Be₂SiO₄ (R-3), on the r2SCAN+rVV10 structure / r2SCAN / optical permittivity ε_opt: 2.74
Li3BO3 (P21/c) / PBEsol (remark: of the electrons alone, at long wavelengths) / optical index n: 1.64 / optical birefringence: 0.0765
skutterudite Os₄CeP₁₂ / HSE06 / formation energy from the elements: -0.76 eV atom⁻¹
NZP-type RbTi₂P₃O₁₂ / r2SCAN+D3, Reuss's bound, as under hydrostatic pressure / bulk modulus K: 124 GPa; vs measured: bulk modulus 104 GPa (R-3c, single crystal, high-pressure single-crystal XRD)
Nb₃Se₅Cl₇ (P2₁/m) / PBE (remark: it relaxed far from the starting structure) / lattice parameter a: 9.138 Å / unit cell parameter beta: 106.21 degrees
K3NaSn3Se8 (P4/nbm) / BEEF-vdW / average volume per atom: 33.1 Å³/atom
Cu2ZnGeSe4 (I-4) / revPBE / average volume per atom: 23.2 Å³/atom; vs measured: Cu2ZnGeSe4 (I-42m): volume 21.73 Å³/atom (diffraction)
Ruddlesden-Popper TiSr₂O₄ / LDA / lattice parameter a: 3.831 Å / cell length c: 12.365 Å; vs measured: a = 3.876, c = 12.561 Å (tetragonal layered perovskite, powder, from SrCO3 + TiO(OH)2, annealed 1100 C, X-ray diffraction)
KF (Fm-3m) / PBEsol, at 300 K with vibrations, on the crystal relaxed again in that / average volume per atom: 19.4 Å³/atom; vs measured: volume 19.11 Å³/atom (diffraction)
MnP-type IrSi / MS2 / formation energy from the elements: -0.54 eV atom⁻¹; vs measured: formation enthalpy -133.89 kJ/mol
brucite Mg(OH)2 (P-3m1) / r2SCANh / lattice parameter a: 3.135 Å / cell length c: 4.676 Å; vs measured: a = 3.147, c = 4.769 Å (brucite)
alpha-MoO3 (Pnma) / HSE06 (remark: it relaxed far from the starting structure) / lattice parameter a: 16.405 Å / unit-cell parameter b: 3.654 Å / cell length c: 3.907 Å; vs measured: a = 13.853, b = 3.696, c = 3.961 Å (293 K, diffraction, on the paper's own axes)
B33 PtHf / PET-OMat (a learned potential that was trained on PBE), at its own relaxed structure and not DFT's / average volume per atom: 18.9 Å³/atom; vs measured: PtHf (Pm-3m): volume 16.85 Å³/atom (diffraction)
Na6Si3OS8 (P21/c) / PBE0 / formation energy from the elements: -1.31 eV atom⁻¹
CdNa₂Ge₂Se₆ (Cc) / LDA / lattice parameter a: 7.381 Å / unit-cell parameter b: 13.070 Å / cell length c: 11.887 Å / unit cell parameter beta: 98.49 degrees
orthorhombic SnSe (Pnma), on the r2SCAN+rVV10 structure / G0W0 from HSE06 / theoretical band gap: 1.36 eV; vs measured: band gap 0.94 eV (orthorhombic Pnma layered, powder, 300 K, diffuse reflectance)
In₂EuAs₂ (P6₃/mmc) / r2SCAN+D4 / longitudinal sound speed cl: 3.86 km s⁻¹ / shear wave velocity: 2.24 km s⁻¹ / TD: 245 K
chalcopyrite SnCdP₂ (I-42d) / PBEsol / ε(0): 15.9; vs measured: static permittivity 11.8 (chalcopyrite)
MgCu2-type Mo₂Hf / PBEsol / lattice parameter a: 7.496 Å; vs measured: a = 7.562 Å (MgCu2 type)
lawsonite (CaAl₂Si₂O₇(OH)₂·H₂O) (Cmcm) / B3LYP / formation energy from the elements: -2.55 eV atom⁻¹; vs measured: formation enthalpy -4846.4 kJ/mol for CaAl2Si2O7(OH)2(H2O) (lawsonite, 298.15 K)
perovskite TiYO₃ (Pnma) / PBE / single-crystal elastic constant C33: 287 GPa / single-crystal elastic constant C44: 66.0 GPa / single-crystal elastic constant C66: 92.4 GPa
NaCl-type CsH / r2SCAN / lattice parameter a: 6.399 Å; vs measured: a = 6.39 Å (rock salt)
vulcanite CuTe (Pmmn) / vdW-DF-cx / formation energy from the elements: -0.04 eV atom⁻¹; vs measured: formation enthalpy -23.6 kJ/mol (powder, 298 K, emf)
cubic ZrBaO₃ / r2SCANh (remark: the highest of several) / LO(Γ) frequency: 700 cm^-1
cubic double perovskite WMgBa₂O₆ / PBEsol / maximum phonon frequency at Γ with the non-analytical term correction: 806 cm^-1
monoclinic GeP (C2/m), on the r2SCAN+rVV10 structure / PBE0 (remark: it relaxed far from the starting structure) / theoretical band gap: 1.72 eV; vs measured: band gap 0.9 eV
SnP₂S₆ (R3) / r2SCAN / formation energy from the elements: -0.36 eV atom⁻¹
AlAgTe₂ (I-42d) / MS2 / average volume per atom: 29.9 Å³/atom; vs measured: volume 29.31 Å³/atom (diffraction)
mcconnellite (CrCuO₂) / BLYP (remark: the highest polar mode's) / νTO(Γ): 621 cm^-1
vuorelainenite (V₂MnO₄) / r2SCAN / cohesive energy per atom: 5.90 eV atom⁻¹
CePt (Cmcm) / revPBE / formation energy from the elements: -1.09 eV atom⁻¹; vs measured: formation enthalpy -207.6 kJ/mol (298 K, high temperature calorimetry)
Ga₂Ru (Fddd) / PBEsol / lattice parameter a: 4.716 Å / unit-cell parameter b: 8.137 Å / cell length c: 8.667 Å; vs measured: a = 8.19, c = 8.712 Å (orthorhombic TiSi2 type, ceramic, powder XRD, on the paper's own axes)